We ran PET-MAD-S 1.6+D3(BJ) (machine-learned potential) on zinc-blende InP in F-43m (+1% uniaxial strain along [111]) and found that its mean atomic volume is 25.5 Å^3/atom. As measured, unstrained InP (F-43m) has a volume of 25.41 Å³/atom (diffraction).
When La2ZnTiO6 in Fm-3m is calculated with DFT-HSE06, the calculated bandgap energy is 3.94 eV. Experiment gives La2ZnTiO6 (P21/c) a band gap of 3.9 eV (powder, diffuse reflectance).
We ran PET-OMat-S (machine-learned potential) on Mg6SiSnGe in Imm2 (+0.8% biaxial strain in the (010) plane) and found that its strain energy is 0.836 meV/atom and its average of the two in-plane principal stresses (tension taken as positive) is 0.726 GPa.
We ran HSE06@PBE on Os2P2NCl in Pc, No. 7 (-2.25% [010] uniaxial strain) and found that its calculated smallest valence-to-conduction band gap at the same k-point is 1.121 eV.
We ran DFT-PBEsol on DyLaNi2C4 in Amm2, No. 38 (-1.2% (001) biaxial strain) and found that its longest Ni–X distance (X = first-shell neighbor) is 1.983 Å and its out-of-plane strain normal to (001) is 0.997 %.
We ran PBE+D3(BJ) on ZnTe and found that its mean atomic volume is 28.5 Å^3/atom. As measured, ZnTe (F-43m) has a volume of 28.22 Å³/atom (diffraction).
We ran DFT-PBE on Sc4GeAlC2 in P-6m2, No. 187 and found that its mean atomic volume is 17.3 Å^3/atom.
We ran DFT-PBEsol on Pb2HfTiO6 in Pmm2 (+0.5% biaxial strain in the (001) plane) and found that its a is 4.033 Å, its b lattice parameter is 7.970 Å, its length of lattice vector c is 4.186 Å, its theoretical density is 9.093 g/cm^3, its avg. NN distance rNN is 2.040 Å and its shortest bond length from O to its first coordination sphere is 1.763 Å.
When Ce3ZrO8 in C2/c, No. 15 (+3.6% biaxial (010) strain at constant perpendicular cell length) is calculated with PET-OMat-S (machine-learned potential), the strain energy is 35.85 meV/atom and the average of the two in-plane principal stresses (tension taken as positive) is 10.63 GPa.
We ran DFT-PBE on ordered NiGe0.125Si0.875 in Pm, No. 6 (+1.5% [100] uniaxial strain) (remark: doubtful) and found that its length of lattice vector c is 11.35 Å.
When Ti3Nb2N5 in R-3m is calculated with PET-OMAD-S (machine-learned potential), the formation energy from the elements is -1.65 eV per atom.
We ran DFT-r2SCAN on Pb3Hg2S5 in C2/m, No. 12 and found that its calculated smallest valence-to-conduction band gap at the same k-point is 0.808 eV.